Simulation summary

Q: What does DFT (LDA) give for AgRu (space group Pmma)?
A: The calculated energy band gap is 0.0 eV.

Task: estimate the AM05 result for perovskite TaKO3 (under +2.4% shear between [110] and [001]).
Answer: calculated energy band gap 2.0 eV
As measured, unstrained TaKO3 (perovskite, Pm-3m) has a band gap of 3.5 eV (approximate).

Task: estimate the mBJ result for GaLiSSe (space group I2_12_12_1) (-3% biaxial (010) strain at constant perpendicular cell length).
Answer: calculated energy band gap 4.0 eV

Q: What does DFT (LDA) give for Li2O (space group Pnma)?
A: The calculated energy band gap is 5.8 eV.
When Li2O (Fm-3m) is measured, the optical gap is 6.6 eV (optical absorption).

Q: What does HISS+SOC give for ZnPb2SSe2 (space group Imm2)?
A: The calculated energy band gap is 1.6 eV.

Q: What does HSE12s+SOC give for ordered In1.5Al0.5Se3 (space group R3) (fixed In3AlS6 cell)?
A: The calculated energy band gap is 1.8 eV.

Task: estimate the DFT-r2SCAN result for Rb2SrSnS4 (space group I-42m).
Answer: calculated energy band gap 2.9 eV

Q: What does M06-SX give for fluorite-type BaBr2?
A: The calculated energy band gap is 5.7 eV.